Calculated properties

| Crystal | Symmetry | System | Theory | Result | measured |
|---|---|---|---|---|---|
| SiGe | P3m1 | - | Tersoff (force field) | lowest optical phonon frequency at Γ (imaginary shown as negative) 71.62 1/cm | - |
| PtPdZn<sub>8</sub> | P4/m, No. 83 | - | MACE-MPA-0 (machine-learned potential) | average volume per atom 14 A^3/atom | - |
| TaGe2 | P6222 | at 20 GPa | r2SCAN meta-GGA | a-axis lattice constant 4.786 Å; c-axis lattice parameter 6.585 Å; D<sub>calc</sub> 12.44 g/cm^3; average nearest-neighbour interatomic distance 2.586 Å; smallest first-neighbour distance of germanium 2.578 Å; first-shell Ge bond distance (max.) 2.794 Å | TaGe2 (CrSi2 type, P6222) at ambient pressure: density 11.392 g/cm³ (X-ray density); TaGe2 (hexagonal, P6222) at ambient pressure: a = 4.95, c = 6.74 Å |
| ZrLiRb<sub>2</sub>OF<sub>5</sub> | I4mm, No. 107 | - | SevenNet-l3i5 (machine-learned potential) | formation enthalpy -3.1 eV per atom | - |
| SnZrHfS<sub>6</sub> | R3, No. 146 | at 0.5 GPa | DFT-LDA | average volume per atom 21 A^3/atom | - |
| hexagonal Mn3Ge | P63/mmc | - | HISS | density of states N(E) averaged over approximately E<sub>F</sub> ± 0.2 eV 0.429 states/eV per atom; spin polarization near E<sub>F</sub> -57.55 %; maximum local spin moment 4.433 μB | ordered moment 2.4 μB (D0_19, for Mn, 77 K, composition Mn3.4Ge) |
| MgCdSSe | Cm, No. 8 | - | PET-OMat-S (machine-learned potential) | formation enthalpy -1.0 eV per atom | - |
| Ta<sub>2</sub>SbAsO<sub>10</sub> | P-4, No. 81 | - | DFT-LDA | electron band mass 0.54 m0 | - |
| scheelite scandium vanadate | - | - | DD-r²SCANH | calculated direct gap E<sub>g</sub>,dir 4.384 eV | ScVO4 (I41/amd): optical gap 3.49 eV (77 K, lowest band of the luminescence excitation spectrum) |
| Cu3AsS4 | P-43m | +2% biaxial strain in the (111) plane | r2SCAN meta-GGA | density of states N(E) averaged over approximately E<sub>F</sub> ± 0.2 eV 0.323 states/eV per atom; E<sub>strain</sub> 6.566 meV atom⁻¹; mean biaxial stress (tension positive) 2.678 GPa | - |
| WAs<sub>2</sub> (tungsten diarsenide) | C2/m, No. 12 | +1% uniaxial strain along [010] | r2SCAN meta-GGA | lowest optical phonon frequency at Γ (imaginary shown as negative) 121.2 1/cm | - |
| InLaF<sub>6</sub> | Fm-3m, No. 225 | +1% biaxial strain in the (001) plane | HSE06 hybrid DFT | calculated energy band gap 8.1 eV | - |